monoclinic Ba2YAlO5 (#11) by r2SCAN meta-GGA -> mean atomic volume 16 Å³ per atom
tetragonal Cs2NaSbF6 (#129) by r2SCAN+rVV10 -> mean atomic volume 19 Å³ per atom
trigonal CdHfTeO6 (#150) by r2SCANh -> mean atomic volume 12 Å³ per atom
monoclinic BaHgO2 (#12) by r2SCANh -> mean atomic volume 21 Å³ per atom [measured: BaHgO2 (P6322): volume = 20.59 Å³/atom (diffraction)]